DFT results

zinc-blende ZnS (F-43m), Te<sub>Zn</sub>, 1-in-16 replacement / DD-RSH-CAM / theoretical largest gap near E<sub>F</sub>: 2.722 eV / theoretical E<sub>gap</sub> (HOMO-LUMO): 2.722 eV [expt.: undoped ZnS (sphalerite, F-43m): band gap 3.54 eV (298 K)]
ordered In<sub>0.6</sub>Ga<sub>0.4</sub>P (C2) / HSE / theoretical largest gap near E<sub>F</sub>: 1.812 eV / theoretical E<sub>gap</sub> (HOMO-LUMO): 1.812 eV
SrSnF<sub>6</sub> (R-3), v<sub>Sr</sub> (q = 0), 32-site supercell / HSE / theoretical largest gap near E<sub>F</sub>: 6.892 eV / M<sub>tot</sub> per cell: 2 μB / highest spin moment of any atom: 0.295 μB
In<sub>2</sub>Ga<sub>2</sub>AlN<sub>5</sub> (Cm), N<sub>i</sub> (q = 0), 30-site supercell / r²SCAN (remark: doubtful) / theoretical largest gap near E<sub>F</sub>: 0.700 eV
ScOBr, neutral Br vacancy in a sheet, 24-atom cell / HSE / theoretical largest gap near E<sub>F</sub>: 3.355 eV / theoretical E<sub>gap</sub> (HOMO-LUMO): 1.277 eV / M<sub>tot</sub> per cell: 1 μB / highest spin moment of any atom: 0.192 μB
MgCdZnO<sub>3</sub> (P6<sub>3</sub>mc), Zn<sub>Mg</sub> (q = 0), 48-site supercell / r²SCAN / theoretical largest gap near E<sub>F</sub>: 0.984 eV / theoretical E<sub>gap</sub> (HOMO-LUMO): 0.984 eV
A-type Y2O3 (P-3m1) / MS-PBEl / theoretical largest gap near E<sub>F</sub>: 4.562 eV / theoretical E<sub>gap</sub> (HOMO-LUMO): 4.562 eV [expt.: Y2O3 (cubic bixbyite, Ia-3): optical gap 5.71 eV (powder, diffuse reflectance)]
lanthanum stannate (Fd-3m), Fe<sub>Sn</sub>, 1-in-8 replacement / DD-RSH-CAM (remark: doubtful) / theoretical largest gap near E<sub>F</sub>: 3.105 eV [expt.: undoped La2Sn2O7 (pyrochlore, Fd-3m): band gap 4.3 eV]
Cd<sub>2</sub>Zn<sub>2</sub>S<sub>3</sub>Se (Amm2), Hg<sub>Zn</sub>, 1-in-8 replacement / evGW@r2SCAN / theoretical largest gap near E<sub>F</sub>: 1.952 eV / theoretical E<sub>gap</sub> (HOMO-LUMO): 1.952 eV
BaCoP2O7 (P-1) / HSE / theoretical largest gap near E<sub>F</sub>: 4.873 eV / theoretical E<sub>gap</sub> (HOMO-LUMO): 4.873 eV / highest spin moment of any atom: 2.678 μB
La<sub>3</sub>CuO<sub>6</sub> (Cmc2<sub>1</sub>), v<sub>O</sub> (q = 0) (site 2 of 4), 40-site supercell / revPBE0 (remark: doubtful) / theoretical largest gap near E<sub>F</sub>: 2.696 eV
potassium perrhenate (C2/c), Cs<sub>K</sub>, 1-in-4 replacement / r2SCAN0 / theoretical largest gap near E<sub>F</sub>: 6.446 eV / theoretical E<sub>gap</sub> (HOMO-LUMO): 6.446 eV
normal spinel magnesium aluminate, Cu<sub>Al</sub>, 1-in-16 replacement / r²SCAN / theoretical largest gap near E<sub>F</sub>: 3.893 eV / theoretical E<sub>gap</sub> (HOMO-LUMO): 1.636 eV
La<sub>2</sub>PbTiO<sub>6</sub> (R3) / HISS / theoretical largest gap near E<sub>F</sub>: 4.066 eV / theoretical E<sub>gap</sub> (HOMO-LUMO): 4.066 eV
FrCuO (Cmcm), F<sub>O</sub>, doped with 8.33% fluorine / HSE / theoretical largest gap near E<sub>F</sub>: 1.683 eV / theoretical E<sub>gap</sub> (HOMO-LUMO): 0.000 eV
In<sub>2</sub>Al<sub>2</sub>P<sub>3</sub>As (Cm) / rev-vdW-DF2 / theoretical largest gap near E<sub>F</sub>: 1.072 eV / theoretical E<sub>gap</sub> (HOMO-LUMO): 1.072 eV